DFT results

At the BEEF-vdW level, Al2Cu [Pmmm] (remark: doubtful: it relaxed to a cell whose proportions differ from the given one's by over 8%) shows a DOS within ~0.2 eV of E_F of 0.338 states/eV per atom.
According to HSE06 hybrid DFT, TaVB4 [Immm] has a formation energy from the elements of -0.74 eV/atom.
At the DFT-LDA level, HfZr3N4 [Pmmm] shows a formation energy from the elements of -2.19 eV/atom.
At the r2SCAN meta-GGA level, Cs2PbBrI3 [Immm] ((001) in-plane biaxial strain of -0.8%) shows a computed lowest direct bandgap of 2.211 eV.
At the r2SCAN+D3(BJ) level, elpasolite Cs2AgInCl6 shows a mean electronic dielectric constant ε_∞ of 3.419, a mean long-wavelength refractive index of 1.849 and a signed birefringence (n_ε − n_ω) of 0.000.
According to r2SCAN meta-GGA, Ba2H3Br [P-3m1] has a mean electronic dielectric constant ε_∞ of 3.934, a mean long-wavelength refractive index of 1.983 and a signed birefringence (n_ε − n_ω) of -0.094.
At the r2SCAN meta-GGA level, Fe2GaV [Fm-3m] (-2.25% biaxial strain in the (001) plane) shows a mass density of 8.734 g/cm^3, an average nearest-neighbor distance of 2.431 Å, a shortest Ga–neighbor distance in the first coordination shell of 2.431 Å, a maximum first-shell bond length around gallium of 2.431 Å and an out-of-plane strain normal to (001) of 1.835 %.
At the rVV10 level, Pb3Zn2Se5 [R3m] ((0001) in-plane biaxial strain of +2%) shows an E_strain of 4.773 meV atom⁻¹ and an average in-plane stress (tensile positive) of 1.309 GPa.
At the r2SCAN meta-GGA level, Na3VS2Se2 [Cmm2] shows a cell volume per atom of 41.4 Å3/atom.
According to TASK, HgP2 [Pna21] has a computed band gap E_g of 1.94 eV.
At the HSE06 hybrid DFT level, ZrNi2Sn [P63/mmc] shows a cell volume per atom of 15.7 Å3/atom. Measurements on ZrNi2Sn (Fm-3m) find a volume of 15.45 Å³/atom (diffraction).
At the HSE06+D3(BJ) level, SiP [P-3m1] ((0001) in-plane biaxial strain of -2%) shows a computed lowest direct bandgap of 2.857 eV. Experimentally, unstrained SiP (Cmc21) has a band gap of 1.71 eV.
At the r2SCAN+D3(BJ)-ATM level, Ba2Y2O5 [Ima2] shows a CBM effective mass of 0.56 m₀.
At the r2SCAN+D3(BJ) level, Cd5HgS4Se2 [C2] shows a cell volume per atom of 22.5 Å3/atom.
At the HLE16 level, Al3GaS3Se3 [R3] shows a hole effective mass (harmonic mean over directions) of 0.812 m₀.
According to HSE03, L12 ZrRh3 [Pm-3m] ((111) in-plane biaxial strain of +2.4%) has a computed band gap E_g of 0.00 eV.